Calculated properties

When MgCoB4 [Cmmm] (spin-orbit: if heavy) is calculated with phonons alone in r2SCAN, at 300 K, the intrinsic (phonon-limited) resistivity ρ at room temperature is 20.90 uOhm cm and the electron MFP at room temperature (r²SCAN, incl. SOC correction if any) is 18.6 nm.
We ran phonons alone in r2SCAN, at 300 K on CrB-type ScSi (spin-orbit: if heavy) and found that its intrinsic (phonon-limited) resistivity ρ at room temperature is 17.71 uOhm cm and its electron MFP at room temperature (r²SCAN, incl. SOC correction if any) is 9.3 nm. As measured, it has a resistivity of 30 μΩ cm (293 K).
When TaNbMn2Co4 [P4/mmm] is calculated with phonons alone in PBEsol, with the spins held in order, at 300 K, the intrinsic (phonon-limited) resistivity ρ at room temperature is 15.88 uOhm cm and the electron mean free path due to electron-phonon scattering at room temperature is 14.6 nm.
When MgTi3N4 [Pm-3m] (spin-orbit: if heavy) is calculated with phonons alone in r2SCAN, at 300 K, the intrinsic (phonon-limited) resistivity ρ at room temperature is 22.76 uOhm cm and the electron MFP at room temperature (r²SCAN, incl. SOC correction if any) is 5.1 nm.
We ran phonons alone in PBEsol, with the spins held in order, at 300 K on VMnRuOs [F-43m] and found that its intrinsic (phonon-limited) resistivity ρ at room temperature is 14.55 uOhm cm and its electron mean free path due to electron-phonon scattering at room temperature is 16.5 nm.
When GdMnNi2Cu2 [Imm2] is calculated with phonons alone in PBEsol, with the spins held in order, at 300 K, the intrinsic (phonon-limited) resistivity ρ at room temperature is 20.70 uOhm cm and the electron mean free path due to electron-phonon scattering at room temperature is 10.5 nm.
We ran phonons alone in r2SCAN, at 300 K on V2MoRu [Fm-3m] (spin-orbit: if heavy) and found that its intrinsic (phonon-limited) resistivity ρ at room temperature is 15.26 uOhm cm and its electron MFP at room temperature (r²SCAN, incl. SOC correction if any) is 14.4 nm.
We ran the Boltzmann equation for a metal (on r2SCAN's electron-phonon coupling, with PBEsol's spin-orbit correction) on Ta2Mo3 [I4/mmm] (spin-orbit: if heavy) and found that its intrinsic (phonon-limited) resistivity ρ at room temperature is 6.05 uOhm cm, its ρph(300 K) along the best-conducting direction (r2SCAN, SOC-corrected where applicable) is 5.37 uOhm cm, its resistivity anisotropy ρ_max/ρ_min (r2SCAN, with any spin-orbit correction) is 1.51, its electron MFP at room temperature (r²SCAN, incl. SOC correction if any) is 15.6 nm, its r2SCAN Drude scattering time τ of electrons at room temperature, including any SOC correction is 17.3 fs and its ρ(300 K) for 8 nm × 8 nm wire (r2SCAN, SOC-corrected where applicable) is 15.4 uOhm cm. In experiments on Mo0.6Ta0.4 (alloy, Im-3m), the resistivity is 21.2 μΩ cm (273 K, dc four-probe).
When ordered Hf0.5Zr0.5C [R-3m] (spin-orbit: if heavy) is calculated with the Boltzmann equation for a metal (on r2SCAN's electron-phonon coupling, with PBEsol's spin-orbit correction), the intrinsic (phonon-limited) resistivity ρ at room temperature is 15.60 uOhm cm, the ρph(300 K) along the best-conducting direction (r2SCAN, SOC-corrected where applicable) is 15.58 uOhm cm, the resistivity anisotropy ρ_max/ρ_min (r2SCAN, with any spin-orbit correction) is 1.00, the electron MFP at room temperature (r²SCAN, incl. SOC correction if any) is 24.7 nm, the r2SCAN Drude scattering time τ of electrons at room temperature, including any SOC correction is 29.0 fs and the ρ(300 K) for 8 nm × 8 nm wire (r2SCAN, SOC-corrected where applicable) is 58.9 uOhm cm.
We ran phonons alone in r2SCAN, at 300 K on Ca3Ga4C6 [P6/mmm] (spin-orbit: if heavy) and found that its intrinsic (phonon-limited) resistivity ρ at room temperature is 15.62 uOhm cm and its electron MFP at room temperature (r²SCAN, incl. SOC correction if any) is 17.4 nm.
We ran phonons alone in PBEsol, with the spins held in order, at 300 K on YZr3Mn4Fe16 [P-43m] (remark: relaxed again to a volume 8% smaller than its try's) and found that its intrinsic (phonon-limited) resistivity ρ at room temperature is 29.55 uOhm cm and its electron mean free path due to electron-phonon scattering at room temperature is 5.6 nm.
When LiMgAg6 [Fm-3m] (spin-orbit: if heavy) is calculated with phonons alone in r2SCAN, at 300 K, the intrinsic (phonon-limited) resistivity ρ at room temperature is 3.41 uOhm cm and the electron MFP at room temperature (r²SCAN, incl. SOC correction if any) is 28.0 nm.
When Co3Be17Al4 [P-43m] (spin-orbit: if heavy) is calculated with phonons alone in r2SCAN, at 300 K, the intrinsic (phonon-limited) resistivity ρ at room temperature is 32.59 uOhm cm and the electron MFP at room temperature (r²SCAN, incl. SOC correction if any) is 5.4 nm.
We ran the Boltzmann equation for a metal (on r2SCAN's electron-phonon coupling, with PBEsol's spin-orbit correction) on Lu3SiSe2 [Immm] (spin-orbit: if heavy) and found that its intrinsic (phonon-limited) resistivity ρ at room temperature is 18.28 uOhm cm, its ρph(300 K) along the best-conducting direction (r2SCAN, SOC-corrected where applicable) is 16.06 uOhm cm, its resistivity anisotropy ρ_max/ρ_min (r2SCAN, with any spin-orbit correction) is 1.24, its electron MFP at room temperature (r²SCAN, incl. SOC correction if any) is 11.9 nm, its r2SCAN Drude scattering time τ of electrons at room temperature, including any SOC correction is 14.7 fs and its ρ(300 K) for 8 nm × 8 nm wire (r2SCAN, SOC-corrected where applicable) is 28.5 uOhm cm.
When Ti3VB6 [Amm2] (spin-orbit: if heavy) is calculated with phonons alone in r2SCAN, at 300 K, the intrinsic (phonon-limited) resistivity ρ at room temperature is 15.66 uOhm cm and the electron MFP at room temperature (r²SCAN, incl. SOC correction if any) is 13.7 nm.
We ran phonons alone in r2SCAN, at 300 K on K3Tc4O12 [P4/mmm] (spin-orbit: if heavy) and found that its intrinsic (phonon-limited) resistivity ρ at room temperature is 8.81 uOhm cm and its electron MFP at room temperature (r²SCAN, incl. SOC correction if any) is 14.2 nm.
When FeCoNi6 [Fm-3m] is calculated with phonons alone in PBEsol, with the spins held in order, at 300 K, the intrinsic (phonon-limited) resistivity ρ at room temperature is 2.08 uOhm cm and the electron mean free path due to electron-phonon scattering at room temperature is 66.6 nm.
When CoNi2Ga2Ge [Amm2] (spin-orbit: if heavy) is calculated with phonons alone in r2SCAN, at 300 K, the intrinsic (phonon-limited) resistivity ρ at room temperature is 6.80 uOhm cm and the electron MFP at room temperature (r²SCAN, incl. SOC correction if any) is 19.1 nm.
We ran phonons alone in PBEsol, with the spins held in order, at 300 K on Co3Ni [Pm-3m] and found that its intrinsic (phonon-limited) resistivity ρ at room temperature is 2.03 uOhm cm and its electron mean free path due to electron-phonon scattering at room temperature is 67.3 nm.
We ran phonons alone in r2SCAN, at 300 K on Li3Pd4Be16Si [P-43m] (spin-orbit: if heavy) and found that its intrinsic (phonon-limited) resistivity ρ at room temperature is 15.42 uOhm cm and its electron MFP at room temperature (r²SCAN, incl. SOC correction if any) is 15.2 nm.
We ran phonons alone in PBEsol, with the spins held in order, at 300 K on Ni7Pd [Fm-3m] and found that its intrinsic (phonon-limited) resistivity ρ at room temperature is 2.09 uOhm cm and its electron mean free path due to electron-phonon scattering at room temperature is 60.8 nm.
When La3As2Se [Immm] (spin-orbit: if heavy) is calculated with phonons alone in r2SCAN, at 300 K, the intrinsic (phonon-limited) resistivity ρ at room temperature is 21.70 uOhm cm and the electron MFP at room temperature (r²SCAN, incl. SOC correction if any) is 11.9 nm.
We ran the Boltzmann equation for a metal (on r2SCAN's electron-phonon coupling, with PBEsol's spin-orbit correction) on B1 HfN (spin-orbit: if heavy) and found that its intrinsic (phonon-limited) resistivity ρ at room temperature is 16.33 uOhm cm, its ρph(300 K) along the best-conducting direction (r2SCAN, SOC-corrected where applicable) is 16.33 uOhm cm, its resistivity anisotropy ρ_max/ρ_min (r2SCAN, with any spin-orbit correction) is 1.00, its electron MFP at room temperature (r²SCAN, incl. SOC correction if any) is 4.3 nm, its r2SCAN Drude scattering time τ of electrons at room temperature, including any SOC correction is 3.6 fs and its ρ(300 K) for 8 nm × 8 nm wire (r2SCAN, SOC-corrected where applicable) is 22.7 uOhm cm. When it is measured, the resistivity is 33 μΩ cm (295 K, handbook value).
We ran phonons alone in r2SCAN, at 300 K on Sc2MgZrB4N2 [R-3m] (spin-orbit: if heavy) and found that its intrinsic (phonon-limited) resistivity ρ at room temperature is 12.34 uOhm cm and its electron MFP at room temperature (r²SCAN, incl. SOC correction if any) is 31.2 nm.